Computed values

With PBE0@PBE, we obtain for a freestanding sheet of InS (P6_3/mmc) (2-layer stack) a conduction band minimum below the vacuum level of 4.10 eV.

Calculations on the (110) surface of NaLiSiH6 (F-43m) (7.5 Å film) with PBE+D3(BJ) yield a conduction band minimum below the vacuum level of 2.86 eV.

Calculations on the (100) surface of rutile GeO2 (P42/mnm) (11.2 Å film) with DFT (LDA) yield a conduction band minimum below the vacuum level of 6.67 eV.

Calculations on the (11-20) surface of Zn4SSe3 (R3m) (7.9 Å film) with DFT-r2SCAN yield a conduction band minimum below the vacuum level of 3.45 eV.

With AM05, we obtain for a KInTe2(1 0 1) slab (I4/mcm) (8.5 Å thick film) a conduction band minimum below the vacuum level of 3.22 eV.

With HSE06@PBE, we obtain for a 2H-SiC(10-10) slab (P6_3mc) (film thickness: 8.0 Å, termination: H) a conduction band minimum below the vacuum level of 1.63 eV.

Calculations on an InGa2Al2As5(0 1 0) slab (Cm) (8.2 Å thick film) with DFT-PBE yield a conduction band minimum below the vacuum level of 3.96 eV.

With PBE0@PBE, we obtain for an YTeF(1 0 0) slab (P4/nmm) (8.1 Å thick film) a conduction band minimum below the vacuum level of 2.81 eV.

With r2SCAN+D3(BJ)-ATM, we obtain for a (0 0 1)-oriented surface of insoluble anhydrite (CaSO4) (10.5 Å thick film) a conduction band minimum below the vacuum level of 1.10 eV.

Calculations on a freestanding sheet of PtSSe with DFT-PBEsol (remark: doubtful) yield a conduction band minimum below the vacuum level of 4.79 eV.

With DFT-PBEsol, we obtain for a CdSiCTe(11-20) slab (P3m1) (7.7 Å thick film) a conduction band minimum below the vacuum level of 4.29 eV.

Calculations on a freestanding sheet of Sn2GeSSe5 (Cm) (3-layer stack) with DFT-r2SCAN (remark: doubtful) yield a conduction band minimum below the vacuum level of 5.59 eV.

With HSE06@PBE, we obtain for a ZrO2(1 0 0) slab (P4_2/nmc) (5.4 Å thick film) a conduction band minimum below the vacuum level of 1.47 eV. As measured, ZrO2 (phase not stated) has an electron affinity of 2.07 eV.

Calculations on a NaHS(0 1 0) slab (P2_1/m) (9.0 Å thick film) with DFT-r2SCAN yield a conduction band minimum below the vacuum level of 1.82 eV.

With rev-vdW-DF2, we obtain for the (11-20) surface of SnSiGe2 (P3m1) (6.2 Å film, hydrogen-capped) a conduction band minimum below the vacuum level of 3.43 eV.

With DFT-PBEsol, we obtain for a (0001) film of Si3N4 (about 7 Å thick, with Sb for the outermost N) a conduction band minimum below the vacuum level of 3.75 eV.

With DFT-PBE, we obtain for a TiVO4(1 0 0) slab (Pmn2_1) (7.3 Å thick film) a conduction band minimum below the vacuum level of 4.20 eV.

With HSE06@PBE, we obtain for a freestanding sheet of TlGeF3 (P2_1/m) (2-layer stack) a conduction band minimum below the vacuum level of 2.23 eV.

Calculations on As_{Ge}^{0} (site 1 of 2) in a sheet of GeAsSe (24-atom supercell) with DFT-HSE06 yield a conduction band minimum below the vacuum level of 4.01 eV.

Calculations on a freestanding sheet of epsilon-MoO3 (2-layer stack) with WC yield a conduction band minimum below the vacuum level of 6.77 eV. Experiment gives MoO3 (Pnma) an electron affinity of 6.4 eV.

Calculations on a freestanding sheet of ZrSSe (R3m) (2-layer stack) with DFT (LDA) (remark: doubtful) yield a conduction band minimum below the vacuum level of 6.10 eV.

Calculations on a CsO(0 1 0) slab (Immm) (12.7 Å thick film) with optB86b-vdW yield a conduction band minimum below the vacuum level of 1.69 eV.

Calculations on a freestanding sheet of BN (P-6m2) (3-layer stack) with HSE06@PBE yield a conduction band minimum below the vacuum level of 0.83 eV. When BN (cubic, F-43m) is measured, the electron affinity is -0.3 eV.

With DFT-PBE, we obtain for a sheet of Ge5SiP6 a conduction band minimum below the vacuum level of 3.57 eV.

With DFT-r2SCAN, we obtain for the (11-20) surface of In2GaAs3 (P3m1) (6.3 Å film) a conduction band minimum below the vacuum level of 4.55 eV.

Calculations on a Cd2ZnS2Se(0 1 0) slab (Imm2) (18.2 Å thick film) with DFT-PBE yield a conduction band minimum below the vacuum level of 4.32 eV.

Calculations on the (110) surface of InN (F-43m) (10.7 Å film) with WC yield a conduction band minimum below the vacuum level of 4.86 eV. In experiments on InN (P63mc), the electron affinity is 5.8 eV (approximate value).

With DFT-r2SCAN, we obtain for a Si2CGe(1 0 0) slab (Pmn2_1) (6.7 Å thick film) a conduction band minimum below the vacuum level of 4.44 eV.

With DFT-PBEsol, we obtain for a PbSO3(0 1 0) slab (P2_1/m) (10.6 Å thick film) a conduction band minimum below the vacuum level of 3.05 eV.

With MS2, we obtain for a freestanding sheet of Sb2Se2Te a conduction band minimum below the vacuum level of 4.78 eV.

Calculations on a sheet of alpha-GeSe (Pnma) (3 layers) with HSE06@PBE yield a conduction band minimum below the vacuum level of 3.42 eV. Experimentally, GeSe (Pnma) has an electron affinity of 4.27 eV (ionisation energy less the band gap).

With DFT (LDA), we obtain for the (110) surface of zinc-blende GaSb (F-43m) (11.0 Å film) a conduction band minimum below the vacuum level of 4.37 eV. When it is measured, the electron affinity is 4.06 eV (single crystal, (110) face, photoelectric threshold minus gap).